First-principles data

Ga2Ni3Y (P6/mmm, no. 191); r2SCAN; crystal density: 7.65 g/cm^3; decomposition energy (negative if stable): 9 meV atom⁻¹; cohesive energy of the solid: 4.52 eV/atom; DOS at the Fermi level: 0.50 per eV per atom
CrS2Tl (R3m, no. 160); r2SCAN+rVV10; site magnetic moment (max.): 2.80 Bohr magnetons; saturation magnetic polarisation Js: 0.43 T; ferromagnetic stabilization energy relative to the lowest competing magnetic order: 1 meV per magnetic atom [measured: CrS2Tl (phase not stated): saturation moment per atom = 0.497 μB (powder, 3 K)]
H13Li5Ni2 (Cm, no. 8); r2SCAN; magnetic moment: 0.00 μB/atom
F8H2Mn5 (I41md, no. 109); r2SCAN+U; ΔEf: -2.33 eV/atom
AsGeS (P3m1, no. 156); r2SCAN+D4; magnetic moment: 0.00 μB/atom
CrP2O7 (P21); r2SCAN+rVV10; ferromagnetic stabilization energy relative to the lowest competing magnetic order: 6 meV per magnetic atom
trinickel tetrasulfide (Fd-3m, no. 227); r2SCAN; rigidity modulus: 51.3 GPa; Young's modulus: 132 GPa
NiAuF6 (P-1); r2SCAN+U (remark: the magnetic order is undecided); magnetic moment: 0.00 μB/atom
calcite-type vanadium borate; PBE; site magnetic moment (max.): 1.59 Bohr magnetons; saturation magnetic polarisation Js: 0.51 T; absolute value of the spin polarization at EF: 100 %; ferromagnetic stabilization energy relative to the lowest competing magnetic order: 37 meV per magnetic atom [measured: saturation moment per atom = 0.362 μB (single crystal, static magnetisation)]
vanadium disilicide (I4/mmm, no. 139); r2SCAN; V/N: 12.6 Å3/atom [measured: VSi2 (P6422): volume = 12.82 Å³/atom (diffraction)]
Ba2CdSb2 (Cmc21, no. 36); PBE; ΔEf: -0.90 eV/atom
manganese sulphate (Cmcm, no. 63); r2SCAN+U; ΔEf: -1.82 eV/atom [measured: formation enthalpy = -254.6 kcal/mol, or -1.8401 eV/atom (298 K, evaluated from literature data)]
BeCl4Mn (I-4, no. 82); r2SCAN+U; V/N: 25.0 Å3/atom
WRe5B2 (Amm2); r2SCAN; rigidity modulus: 178.7 GPa; Young's modulus: 465 GPa
AcTe2Tl (Fm-3m, no. 225); r2SCAN+rVV10; ΔEf: -1.27 eV/atom
Co2HfMn (Fm-3m, no. 225); r2SCAN; V/N: 13.8 Å3/atom
F4K2Mg (I4/mmm, no. 139); r2SCAN+rVV10; crystal density: 2.93 g/cm^3; decomposition energy (negative if stable): -1 meV atom⁻¹; cohesive energy of the solid: 4.47 eV/atom [measured: density = 2.88 g/cm³ (pycnometry)]
As2K2Pt (Cmcm, no. 63); PBE; crystal density: 4.49 g/cm^3; cohesive energy of the solid: 3.16 eV/atom
TcO(SO4)·H2O (C2/m, no. 12); r2SCAN; magnetic moment: 0.00 μB/atom
AgCs4F5 (I4, no. 79); r2SCAN; ΔEf: -2.48 eV/atom
NaS4YZr (P2/m, no. 10); r2SCAN; magnetic moment: 0.00 μB/atom
scandium chromite (R3c, no. 161), double counting: following, kelvin: 600; PBEsol+DMFT at 600 K; percentage of magnetic-ion-derived states at the poorer edge of the DMFT gap Eg, reported as 0 if Eg is zero or set by a wide band: 75 %; average long-lived magnetic moment of the Cr atoms from DMFT: 2.9 Bohr magnetons
Cl2MgO2Sr2 (P21/m, no. 11); r2SCAN+rVV10; V/N: 19.0 Å3/atom
Cl6CrCs2Pb (I4/m, no. 87); r2SCAN+rVV10; crystal density: 4.09 g/cm^3; decomposition energy (negative if stable): 22 meV atom⁻¹; cohesive energy of the solid: 3.47 eV/atom